Computed values

Crystal	Space group	Case	lab value	Functional	Remark	Result
ReRh	Pnma	-	-	r2SCAN meta-GGA	-	average volume per atom 14.0 Å³/atom
Li3SiS	R-3m	-	-	r²SCANh	-	average volume per atom 16.0 Å³/atom
FeAl2Si	P63/mmc	(10-10) surface, no spin	-	r2SCAN meta-GGA	-	surface formation energy 1.36 J/m²
Sc2Hf5N8	I4/mmm	-	-	r2SCAN meta-GGA	-	calculated density 10.02 g/cm3; E_hull (compound itself excluded from the hull) 48 meV/atom; E_coh 7.20 eV atom⁻¹; density of states at the Fermi level 0.13 per eV per atom
Zr2S	Pnma	(610) slab	-	r²SCAN+rVV10	-	surface formation energy 1.80 J/m²
PdBi	P4/nmm	-	PdBi (sobolevskite, P63/mmc): density 11.88 g/cm³ (X-ray density)	optB86b-vdW	-	calculated density 10.98 g/cm3; E_hull (compound itself excluded from the hull) 191 meV/atom; density of states at the Fermi level 0.62 per eV per atom
NaSc6RuI12	P1	-	-	r²SCAN+rVV10	-	maximum local moment m_max 0.26 μB; saturation magnetization 0.05 T
BaCu2O4	P4/mbm	-	-	r²SCAN+U	-	shear modulus G 24 GPa; E 64 GPa
Mg4MnTaN6	C2/m	-	-	r2SCAN meta-GGA	-	E_form -0.99 eV atom⁻¹
SrSiN2	I-42d	-	SrSiN2 (P21/c): band gap 4.2 eV (powder, diffuse reflectance), optical gap 4.2 eV (roughly, at an unstated temperature)	HSE06 hybrid DFT	-	theoretical smallest direct gap 4.79 eV; bandgap calculated with spin–orbit coupling (SOC) 4.61 eV
Ag3F	P63/mcm	-	-	r²SCAN+D3	-	calculated density 9.23 g/cm3; E_hull (compound itself excluded from the hull) 116 meV/atom; density of states at the Fermi level 0.16 per eV per atom
NaIrSeS	P3m1	-	-	the study of doping limits (r²SCAN+rVV10, against HSE06's band edges)	-	Fermi-level limit for hole doping, measured upward from the top of the valence band -1.38 eV; CBM energy minus n-type Fermi-level pinning energy 0.77 eV
B5C2N5	P-1	-	-	r2SCAN meta-GGA	-	theoretical bandgap 1.72 eV
ordered HfGe1.5Si0.5	Amm2	(102) slab	-	RPBE	-	RPBE adsorption energy of H 0.06 eV
Ta6NbPdSe	P4/nmm	-	-	rev-vdW-DF2	-	E_hull (compound itself excluded from the hull) 37 meV/atom; density of states at the Fermi level 0.83 per eV per atom
Ac2O2S	P-3m1	-	-	r²SCAN+rVV10	-	shear modulus G 49 GPa; E 125 GPa
Ni2GaAlSi	P3m1	-	-	r2SCAN meta-GGA	-	calculated density 6.23 g/cm3; E_hull (compound itself excluded from the hull) 14 meV/atom; E_coh 4.58 eV atom⁻¹; density of states at the Fermi level 0.24 per eV per atom
Sc4As3Te	Cmmm	-	-	r2SCAN meta-GGA	-	magnetic moment 0.00 Bohr magnetons per atom
BaAs2O6	P-31m	-	-	r2SCAN meta-GGA	-	magnetic moment 0.00 Bohr magnetons per atom
Y3Cd2Ga4Ge2	P-3m1	(0001) slab	-	r2SCAN meta-GGA	-	WF 3.82 eV
ScTi3C3N	P4/nmm	(001) slab	-	RPBE	on (001), next to N and Sc	DFT-RPBE H2 dissociation barrier starting from the gas-phase molecule 0.86 eV; RPBE energy of the H2 dissociation transition state relative to the gas-phase molecule and clean surface 0.86 eV; final-state energy EFS for H2 dissociation (adjacent fragments, RPBE) 0.82 eV
KPtP	Pnma	-	-	GGA-PBEsol	-	B0 58 GPa
Cu3Sn	P63/mmc	-	Cu3Sn (phase not stated): density 8.9 g/cm³ (298 K)	r2SCAN meta-GGA	-	calculated density 9.15 g/cm3; E_hull (compound itself excluded from the hull) 26 meV/atom; E_coh 3.71 eV atom⁻¹; density of states at the Fermi level 0.24 per eV per atom
ordered Ba0.75Sr2.25BiI1.5Br1.5	P4/mmm	-	-	HSE06 hybrid DFT	-	theoretical smallest direct gap 1.60 eV; bandgap calculated with spin–orbit coupling (SOC) 1.23 eV; calculated density 4.52 g/cm3; E_hull (compound itself excluded from the hull) 37 meV/atom
Sr3SiO4S	Pnma	-	-	r2SCAN meta-GGA	-	magnetic moment 0.00 Bohr magnetons per atom
Sc3Bi2I2	R-3m	-	-	r²SCAN+D4	-	shear modulus G 17 GPa; E 42 GPa
La6SnTe7	P21	(100) slab	-	r2SCAN meta-GGA	on (100), with the saddle 0.06 eV below the gas	kinetic barrier to dissociative adsorption of H2 gas with the r2SCAN meta-GGA 0 eV
MgPt2Si	P63/mmc	(10-12) slab, slab: large	-	learned potential, on a structure that it relaxed and DFT didn't	-	ΔE_Cl* (MLFF energy and relaxation, not DFT-relaxed) -1.28 eV
SrZnO2	Pnma	ion: Mn2+	-	r²SCAN+U, scaled to measurement	-	r2SCAN+U-derived photon energy of Mn(II) emission 2.16 eV
Sn14Te13S	R3	-	-	HSEsol	-	average volume per atom 31.0 Å³/atom
KPtGa4Ge2	Pmm2	(102) surface	-	r²SCAN+rVV10	-	surface formation energy 0.84 J/m²
ilmenite-type MgGeO3	R-3	O vacancy	-	r²SCAN, against HSE06's band edges	-	oxygen vacancy donor level below the conduction band minimum 2.63 eV; trap depth of the deepest defect level, relative to the nearest band edge 2.74 eV; acceptor level position above Ev 5.63 eV